First-principles data

crystal, symmetry, case, theory, remark, result, experimental value
MgCd₃S₄, Pm, using the MgZn₃S₄ cell parameters, r²SCAN, -, reciprocal of the direction-averaged inverse hole effective mass 0.519 mₑ, -
NbWS₂Te₂, P3m1, +1.6% strain applied along the [11̄00] axis, GGA-PBEsol, -, theoretical VBM–CBM gap 0.00 eV, -
rock-salt LaSb, -, -, GGA-PBEsol, -, mass per unit volume 6.450 g/cc; mean NN distance 3.225 Å; length of lattice vector a 6.451 Å; mean distance between the lanthanum site and the 6 closest atoms 3.225 Å, a = 6.49 Å (rock salt)
Zn3InAlO6, R3m, +1% uniaxial strain along [0001], GGA-PBEsol, -, volume 11.5 Å³/atom, -
antifluorite Na₂O, -, -2.4% strain applied along the [111] axis, DFT-LDA, -, E_strain 1.955 meV/atom; uniaxial tensile stress (negative in compression) -1.984 GPa, -
MgCd, Pm3̄m, -, PET-OMat-S (machine-learned potential), -, volume 21.7 Å³/atom, MgCd (Pmma): volume = 21.31 Å³/atom (diffraction)
MnTiP₂, P3̄m1, -, PET-OMat-S (machine-learned potential), -, B_0 125 GPa, -
BaSrHfPbO₆, F4̄3m, -, LAK, -, volume 15.1 Å³/atom, -
Bi₂PbHfO₆, R3̄, at a pressure of 3 GPa, PBEsol+SOC, doubtful, reciprocal of the direction-averaged inverse hole effective mass 1.579 mₑ, -
HfSnO₄, P2₁/c, -, MACE-MPA-0 (machine-learned potential), -, ΔE relative to R3̄m -118.7 meV/atom, -
RuCoAl, Cmcm, +1% biaxial strain in the (001) plane, GGA-PBEsol, -, maximum first-shell Ru–neighbour separation r_max 2.984 Å; strain perpendicular to the (001) plane -0.637 %, -
In₄GaSb₂As₃, R3m, -, GGA-PBE, -, volume 31.4 Å³/atom, -